Crystal & Space group & Case & observed & Method & Remark & Highest Γ-point phonon frequency [cm-1] \\
\hline
orthorhombic rubidium hydrosulfide & Cmcm, no. 63 & P = 6 GPa & - & AM05 & without LO-TO splitting & 2601 \\
ScNbFe4 & F-43m & - & - & PET-OMat-S (machine-learned potential) & without LO-TO splitting & 347 \\
rhombohedral K2H6GeO6 & R-3, no. 148 & - & - & DFT-PBEsol & without LO-TO splitting & 3282 \\
orthorhombic AgAuSn8 & C222, no. 21 & +1% (100) biaxial strain & - & DFT-r2SCAN & without LO-TO splitting & 131 \\
PdAlSb & F-43m & - & - & SevenNet-l3i5 (machine-learned potential) & without LO-TO splitting & 179 \\
tetragonal MgPtCu2 & P4/mmm, no. 123 & - & - & DFT-PBEsol & without LO-TO splitting & 316 \\
monoclinic ordered Si0.5Sn0.5 & Cm, no. 8 & P = 3 GPa & - & DFT-r2SCAN & without LO-TO splitting & 482 \\
monoclinic Y4SiSeS2 & P2/m, no. 10 & - & - & PET-OMat-S (machine-learned potential) & without LO-TO splitting & 323 \\
rhombohedral BSF & R3m, no. 160 & - & - & rev-vdW-DF2 & without LO-TO splitting & 1195 \\
PbCdSn2Se4 & P2/m & +0.75% uniaxial strain along [100] & - & PET-MAD-S 1.6 (machine-learned potential) & without LO-TO splitting & 147 \\
cubic NbCo2Ti & Fm-3m, no. 225 & - & - & SevenNet-0 (machine-learned potential) & without LO-TO splitting & 151 \\
rhombohedral In2Al5P3As4 & R3m, no. 160 & - & - & DFT-r2SCAN & without LO-TO splitting & 456 \\
orthorhombic yttrium orthovanadate & Cmcm, no. 63 & - & YVO4 (I41/amd): highest zone-centre phonon = 891 cm⁻¹ (powder, FT-Raman) & DFT-PBEsol & without LO-TO splitting & 938 \\
cubic TaCo & Pm-3m, no. 221 & - & - & DFT (LDA) & not the ground state; doubtful; without LO-TO splitting & 162 \\
monoclinic MgHfSiO5 & C2/c, no. 15 & - & - & DFT-PBEsol & without LO-TO splitting & 977 \\
orthorhombic Sr2OIBr & Ima2, no. 46 & +0.75% (100) biaxial strain & - & DFT-PBEsol & without LO-TO splitting & 464 \\
rhombohedral ordered Hg0.75Zn0.25Se & R3m, no. 160 & +2% (11-20) biaxial strain & - & Stillinger-Weber (force field) & without LO-TO splitting & 304 \\
orthorhombic Ta3V2W & Cmmm, no. 65 & at the lattice parameters of Ta3Nb2W & - & DFT-PBEsol & without LO-TO splitting & 212 \\
AuAg2In & P4/mmm & - & - & DFT (LDA) & without LO-TO splitting & 166 \\
tetragonal ordered ZnS0.2Te0.8 & I-4, no. 82 & - & - & SG4 & without LO-TO splitting & 290 \\
monoclinic LuNbS4 & C2/c, no. 15 & - & - & SevenNet-l3i5 (machine-learned potential) & without LO-TO splitting & 412 \\
trigonal Pd2CuSn2 & P-3m1, no. 164 & at the lattice parameters of Pd2AgSn2 & - & PET-OMat-S (machine-learned potential) & without LO-TO splitting & 176 \\
hexagonal SrIn5 & P6/mmm, no. 191 & shear strain of +2.25% between the [11-20] and [0001] directions & - & DFT-r2SCAN & without LO-TO splitting & 126 \\
trigonal BaFeSeO6 & P312, no. 149 & - & - & DFT-r2SCAN & doubtful; without LO-TO splitting & 723 \\